Calculated properties

ScAgO₂ [No. 194], ε_biax = -1% in the (0001) plane by PET-OMAD-S (machine-learned potential) => mean phonon thermal conductivity κ_ph at a temperature of 300 K 16.68 W/(m K), κ_L perpendicular to c at room temperature 16.54 W/(m K), phonon thermal conductivity along the c-axis at room temperature 16.95 W/(m K), isotopically pure lattice thermal conductivity κ_pure at room temperature, averaged over x, y and z 16.72 W/(m K)
Ge₃N₄ (germanium(IV) nitride) [No. 220] by PET-OMat-S (machine-learned potential) => mean phonon thermal conductivity κ_ph at a temperature of 300 K 61.30 W/(m K), isotopically pure lattice thermal conductivity κ_pure at room temperature, averaged over x, y and z 70.03 W/(m K)
SnPbSi₂O₈ [No. 35] by DFT (PBEsol) (remark: doubtful: two programs disagree under PBEsol) => mean phonon thermal conductivity κ_ph at a temperature of 300 K 7.836 W/(m K), isotopically pure lattice thermal conductivity κ_pure at room temperature, averaged over x, y and z 7.890 W/(m K)
MgSe (magnesium selenide) [No. 59] by PET-OMat-S (machine-learned potential) => mean phonon thermal conductivity κ_ph at a temperature of 300 K 5.267 W/(m K), isotopically pure lattice thermal conductivity κ_pure at room temperature, averaged over x, y and z 5.461 W/(m K)
MgS (magnesium sulphide) [No. 59] by PET-OMat-S (machine-learned potential) => mean phonon thermal conductivity κ_ph at a temperature of 300 K 9.801 W/(m K), isotopically pure lattice thermal conductivity κ_pure at room temperature, averaged over x, y and z 10.04 W/(m K)
BaZnO₂ (barium zinc oxide) [No. 63], under 10 GPa by DFT (r2SCAN) => mean phonon thermal conductivity κ_ph at a temperature of 300 K 8.271 W/(m K), isotopically pure lattice thermal conductivity κ_pure at room temperature, averaged over x, y and z 8.362 W/(m K)
SrCaTe₂ [No. 166] by PET-MAD-S 1.6+D3(BJ) (machine-learned potential) => mean phonon thermal conductivity κ_ph at a temperature of 300 K 6.578 W/(m K), κ_L perpendicular to c at room temperature 6.273 W/(m K), phonon thermal conductivity along the c-axis at room temperature 7.188 W/(m K), isotopically pure lattice thermal conductivity κ_pure at room temperature, averaged over x, y and z 6.782 W/(m K)
Al₃GaSb₄ [No. 215] by DFT (r2SCAN) => mean phonon thermal conductivity κ_ph at a temperature of 300 K 42.48 W/(m K), isotopically pure lattice thermal conductivity κ_pure at room temperature, averaged over x, y and z 43.49 W/(m K)
La₂Se₃ (lanthanum sesquiselenide) [No. 167] by PET-OMat-S (machine-learned potential) => mean phonon thermal conductivity κ_ph at a temperature of 300 K 1.857 W/(m K), κ_L perpendicular to c at room temperature 1.762 W/(m K), phonon thermal conductivity along the c-axis at room temperature 2.045 W/(m K), isotopically pure lattice thermal conductivity κ_pure at room temperature, averaged over x, y and z 1.868 W/(m K)
Al₅P₄As [No. 119], ε_[100] = -2.4%, uniaxial by PET-OMAD-S (machine-learned potential) => mean phonon thermal conductivity κ_ph at a temperature of 300 K 38.81 W/(m K), κ_L perpendicular to c at room temperature 45.01 W/(m K), isotopically pure lattice thermal conductivity κ_pure at room temperature, averaged over x, y and z 38.81 W/(m K)
baddeleyite-type NbNO by PET-MAD-S 1.6 (machine-learned potential) => mean phonon thermal conductivity κ_ph at a temperature of 300 K 19.29 W/(m K), isotopically pure lattice thermal conductivity κ_pure at room temperature, averaged over x, y and z 19.30 W/(m K)
Ruddlesden-Popper Ba2SnO4 [I4/mmm] by PET-MAD-S 1.6 (machine-learned potential) => mean phonon thermal conductivity κ_ph at a temperature of 300 K 5.934 W/(m K), isotopically pure lattice thermal conductivity κ_pure at room temperature, averaged over x, y and z 5.968 W/(m K)
SnPbTi2O6 [I4mm] by DFT (r2SCAN) (remark: doubtful: two programs disagree under PBEsol) => mean phonon thermal conductivity κ_ph at a temperature of 300 K 3.448 W/(m K), κ_L perpendicular to c at room temperature 4.041 W/(m K), isotopically pure lattice thermal conductivity κ_pure at room temperature, averaged over x, y and z 3.458 W/(m K)
CsNaS [P4/nmm] by PET-OMAD-S (machine-learned potential) => mean phonon thermal conductivity κ_ph at a temperature of 300 K 1.226 W/(m K), κ_L perpendicular to c at room temperature 1.354 W/(m K), phonon thermal conductivity along the c-axis at room temperature 0.972 W/(m K), isotopically pure lattice thermal conductivity κ_pure at room temperature, averaged over x, y and z 1.227 W/(m K)
Ga2AsP [P-4m2], 3 + 3 superlattice by PET-OMat-S (machine-learned potential) => mean phonon thermal conductivity κ_ph at a temperature of 300 K 24.30 W/(m K), κ_L perpendicular to c at room temperature 27.25 W/(m K), phonon thermal conductivity along the c-axis at room temperature 18.41 W/(m K), isotopically pure lattice thermal conductivity κ_pure at room temperature, averaged over x, y and z 24.85 W/(m K); vs observed: GaP0.5As0.5 (alloy, F-43m): thermal conductivity 14 W/(m K) (polycrystal, 273 K, Te-, Se- or Si-doped, n = 2-4e18 cm-3)
zinc-blende ZnSe [F-43m] by DFT (PBEsol) => mean phonon thermal conductivity κ_ph at a temperature of 300 K 19.53 W/(m K), isotopically pure lattice thermal conductivity κ_pure at room temperature, averaged over x, y and z 20.58 W/(m K); vs observed: thermal conductivity 19 W/(m K) (sphalerite)
MgCN2 [P63/mmc] by PET-OMat-S (machine-learned potential) => mean phonon thermal conductivity κ_ph at a temperature of 300 K 16.55 W/(m K), κ_L perpendicular to c at room temperature 15.60 W/(m K), phonon thermal conductivity along the c-axis at room temperature 18.45 W/(m K), isotopically pure lattice thermal conductivity κ_pure at room temperature, averaged over x, y and z 16.98 W/(m K)
ZnHgSe₂ [No. 115] by DFT (PBEsol) => mean phonon thermal conductivity κ_ph at a temperature of 300 K 2.450 W/(m K), κ_L perpendicular to c at room temperature 2.774 W/(m K), phonon thermal conductivity along the c-axis at room temperature 1.802 W/(m K), isotopically pure lattice thermal conductivity κ_pure at room temperature, averaged over x, y and z 2.471 W/(m K)
In₃Al₂Sb₅ [No. 160] by PET-OMat-S (machine-learned potential) => mean phonon thermal conductivity κ_ph at a temperature of 300 K 8.712 W/(m K), κ_L perpendicular to c at room temperature 10.26 W/(m K), phonon thermal conductivity along the c-axis at room temperature 5.625 W/(m K), isotopically pure lattice thermal conductivity κ_pure at room temperature, averaged over x, y and z 8.785 W/(m K)
rutile stannic oxide [No. 136] by DFT (r2SCAN) => mean phonon thermal conductivity κ_ph at a temperature of 300 K 45.27 W/(m K), κ_L perpendicular to c at room temperature 38.41 W/(m K), phonon thermal conductivity along the c-axis at room temperature 58.97 W/(m K), isotopically pure lattice thermal conductivity κ_pure at room temperature, averaged over x, y and z 47.90 W/(m K); vs observed: thermal conductivity 0.295 W/(cm K) (ceramic, 314.6 K, 98 wt% SnO2, bulk density 6.62 g/cm3), thermal conductivity 55 W/(m K) (rutile, in the basal plane), thermal conductivity 51.4 W/(m K) (tetragonal, single crystal, along c, 298 K, laser flash)
Ba₃AsCl₃ [No. 221] by DFT (PBEsol) (remark: doubtful: two programs disagree under PBEsol) => mean phonon thermal conductivity κ_ph at a temperature of 300 K 1.959 W/(m K), isotopically pure lattice thermal conductivity κ_pure at room temperature, averaged over x, y and z 1.965 W/(m K)
trigonal Se [P3121], -3% biaxial strain in the (10-10) plane by PET-OMat-S+D3(BJ) (machine-learned potential) => mean phonon thermal conductivity κ_ph at a temperature of 300 K 2.802 W/(m K), κ_L perpendicular to c at room temperature 2.022 W/(m K), phonon thermal conductivity along the c-axis at room temperature 4.361 W/(m K), isotopically pure lattice thermal conductivity κ_pure at room temperature, averaged over x, y and z 2.849 W/(m K); vs observed: unstrained Se (P3121): thermal conductivity 4.52 W/(m K) (along c, 300 K, compiled reference value); unstrained Se (gray, P3121): thermal conductivity 1.31 W/(m K) (in the basal plane, 300 K); unstrained Se (hexagonal, P3121): thermal conductivity 2.04 W/(m K) (298 K)
Si₄GeC₃ [No. 215] by PET-OMAD-S (machine-learned potential) (remark: metallic, and in good metals electrons carry most of the heat; the lattice part leaves out scattering by electrons, so may be too high) => mean phonon thermal conductivity κ_ph at a temperature of 300 K 68.97 W/(m K), isotopically pure lattice thermal conductivity κ_pure at room temperature, averaged over x, y and z 82.71 W/(m K)
InAl₂P₂Sb [No. 8], ε_[100] = -1.2%, uniaxial by PET-OMat-S (machine-learned potential) => mean phonon thermal conductivity κ_ph at a temperature of 300 K 17.84 W/(m K), isotopically pure lattice thermal conductivity κ_pure at room temperature, averaged over x, y and z 17.95 W/(m K)